Computed values

When monoclinic AlNbO$_4$ (#13) is calculated with r²SCAN (remark: doubtful), the reciprocal of the direction-averaged inverse hole effective mass is 2.022 m0. We ran SevenNet-0+D3(BJ) (machine-learned potential) on neutral antisite Hf on the Sr sublattice (HfSr) in monoclinic HfO$_6$Sr$_2$Ti (#12) (30-atom supercell, referenced to the pure elements) and found that its formation energy is 2.3 eV. We ran r²SCAN on orthorhombic HfNiRuZn (#47) and found that its lattice constant a is 3.381 Å, its cell parameter along the b axis is 4.074 Å and its c-axis length is 4.145 Å. We ran r²SCAN on RhSn4 (Ccce) and found that its lattice constant a is 6.321 Å, its cell parameter along the b axis is 11.75 Å, its c-axis length is 6.274 Å, its mass density is 8.234 g/cc, its average nearest-neighbor distance ⟨d$_{NN}$⟩ is 2.752 Å and its separation of the closest pair of atoms is 2.752 Å. We ran r2SCAN+D3(BJ) on a Rh-for-Ti substitution (RhTi) in monoclinic S$_3$Ti (#11) (1 out of 8) and found that its lattice constant a is 5.011 Å, its cell parameter along the b axis is 3.375 Å, its c-axis length is 8.858 Å, its average distance from the dopant site to its 8 nearest neighbors is 2.617 Å and its volumetric strain based on volume per atom is 1.121 %. We ran r²SCAN on a Pt-for-Pb substitution (PtPb) in tetragonal O$_3$PbTi (#99) (1 out of 6) and found that its lattice constant a is 3.884 Å, its c-axis length is 4.384 Å, its average distance from the dopant site to its 8 nearest neighbors is 2.450 Å and its volumetric strain based on volume per atom is 1.399 %. When the (110) surface of YbPb (P4/mmm) (10.0 Å film) is calculated with r2SCAN+SOC (remark: doubtful: it includes the strain energy of another functional's geometry), the specific surface energy is 0.6 J/m2. When monoclinic BiSe$_5$Y$_6$ (#12) is calculated with PBEsol, the D(E) averaged from about 0.4 eV below to about 0.4 eV above E$_F$ is 0.446 states/eV per atom, the G$_{VRH}$ is 37.52 GPa, the polycrystalline Young's modulus (Hill) is 97.34 GPa, the Voigt-Reuss-Hill Poisson ratio ν$_{VRH}$ is 0.297, the polycrystalline longitudinal elastic wave velocity v$_l$ is 4.476 km s⁻¹ and the polycrystalline transverse sound velocity is 2.404 km s⁻¹. When a Pb-for-Ga substitution (PbGa) (site 2 of 2) in orthorhombic BaGa$_4$O$_7$ (#31) (1 out of 16) is calculated with HSE06, the calculated energy gap between occupied and unoccupied states is 1.642 eV, the total spin magnetic moment of the cell is 1 μB and the maximum spin magnetic moment on a single atom is 0.312 μB. We ran PBEsol on a P-for-O substitution (PO) (site 1 of 3) in a sheet of AsO$_2$ (1 out of 16) and found that its total spin magnetic moment of the cell is 1 μB and its maximum spin magnetic moment on a single atom is 0.359 μB. We ran PBEsol on a neutral Ge vacancy (site 3 of 3) in IrGe2 (C2/m) (36-atom cell) and found that its D(E) averaged from about 0.4 eV below to about 0.4 eV above E$_F$ is 0.416 states/eV per atom. We ran PBEsol on tetragonal Al$_2$BaIn$_6$ (#123) and found that its bulk modulus B$_0$ is 43 GPa. When a (100)-oriented tetragonal CaGeMg surface (#129) (13.1 Å thin film) is calculated with PBEsol (remark: doubtful: the gap is so narrow that the bands may be crossed or inverted), the calculated electronic band gap is 0.1 eV. When a film, in (110) orientation, of NiRh$_5$ (~8 Å thick ({100} of the parent cubic lattice), outermost Ni replaced by Pd) is calculated with r²SCAN, the D(E) averaged from about 0.2 eV below to about 0.2 eV above E$_F$ is 1.885 states/eV per atom. When a (101)-oriented tetragonal Ga$_4$HfV$_2$ surface (#139) (12.0 Å thin film) is calculated with r²SCAN, the work function is 4.7 eV. When a (10$\bar{1}$0)-oriented trigonal OPb$_2$Ti$_6$ surface (#164) (10.3 Å thin film) is calculated with r²SCAN, the work function is 4.1 eV. When neutral antisite Ta on the Mo sublattice (TaMo) in trigonal MoN$_6$Ta$_2$W$_3$ (#156) (cell size N$_{atoms}$ = 48) is calculated with r²SCAN, the average nearest-neighbor outward relaxation at the defect site is 0.054 Å and the largest host-atom relaxation distance is 0.138 Å. When tetragonal spinel CuO$_4$Rh$_2$ is calculated with PBEsol, the D(E) averaged from about 0.4 eV below to about 0.4 eV above E$_F$ is 0.891 states/eV per atom, the spin polarization P close to the Fermi level is -17.20 % and the maximum spin magnetic moment on a single atom is 0.217 μB. In the lab, CuO4Rh2 (I41/amd) shows an ordered moment of 0.56 μB (for Cu, reduced by quantum fluctuations, at 4 K, by neutron diffraction, on a powder). When a (11$\bar{2}$0)-oriented hexagonal GaN$_2$PZr$_4$ surface (#187) (8.3 Å thin film) is calculated with PBEsol, the D(E) averaged from about 0.2 eV below to about 0.2 eV above E$_F$ is 0.460 states/eV per atom. When a Cu-for-Pd substitution (CuPd) in hexagonal Au$_3$MgPd$_3$ (#176) (1 out of 12) is calculated with rMS-RPBEl, the D(E) averaged from about 0.4 eV below to about 0.4 eV above E$_F$ is 0.353 states/eV per atom. We ran HSE06 on Hf4Ti4Ni3Pd (Pm) and found that its calculated electronic band gap is 0.0 eV. When a (11$\bar{2}$0)-oriented rhombohedral CrCuS$_2$ surface (#160) (5.2 Å thin film) is calculated with WC, the maximum spin magnetic moment on a single atom is 3.107 μB. When a Bi-for-Ca substitution (BiCa) (next to 5 Br and 1 Cl) in monoclinic ordered CaBr$_{1.5}$Cl$_{0.5}$ (#6) (1 out of 8) is calculated with r2SCAN+rVV10, the total spin magnetic moment of the cell is 1 μB and the maximum spin magnetic moment on a single atom is 0.440 μB. When a neutral native Al interstitial (Al$_{i}$) in tetragonal Al$_2$AuCaPt (#129) (cell size N$_{atoms}$ = 30) is calculated with r²SCAN, the largest host-atom relaxation distance is 2.301 Å. We ran HSEsol on the (11-20) surface of FeCo3Pd2 (P3m1) (5.2 Å film) (remark: doubtful) and found that its work function is 4.3 eV. We ran BEEF-vdW on a Se-for-C substitution (SeC) in AlCTi$_2$ MAX phase (1 out of 8) and found that its D(E) averaged from about 0.4 eV below to about 0.4 eV above E$_F$ is 0.468 states/eV per atom. When a (010)-oriented monoclinic Co$_5$Cr surface (#8) (6.2 Å thin film) is calculated with vdW-DF2 (remark: doubtful), the D(E) averaged from about 0.2 eV below to about 0.2 eV above E$_F$ is 1.375 states/eV per atom. We ran r²SCAN on an I-for-S substitution (IS) (next to 2 Be) in monoclinic Be$_2$MgS$_3$ (#9) (1 out of 18) and found that its calculated largest eigenvalue gap in the neighborhood of the Fermi level is 3.473 eV and its calculated energy gap between occupied and unoccupied states is 0.000 eV. We ran HSE06+D3(BJ) on a Si-for-Te substitution (SiTe) in rhombohedral Sb$_2$Se$_2$Te (#160) (x_Si = 14.3%) and found that its calculated largest eigenvalue gap in the neighborhood of the Fermi level is 0.339 eV and its calculated energy gap between occupied and unoccupied states is 0.265 eV. We ran N12 on a (001)-oriented orthorhombic AlAu$_3$Ga$_2$ surface (#59) (15.7 Å thin film) (remark: doubtful: it includes the strain energy of another functional's geometry) and found that its specific surface energy is 0.9 J/m2. We ran HSE06 on a (110)-oriented tetragonal Fe$_4$Hf$_5$Zn surface (#123) (8.8 Å thin film) and found that its calculated electronic band gap is 0.0 eV. We ran DD-PBE0 on monoclinic AlO$_4$Sb (#12) and found that its calculated electronic band gap is 5.3 eV.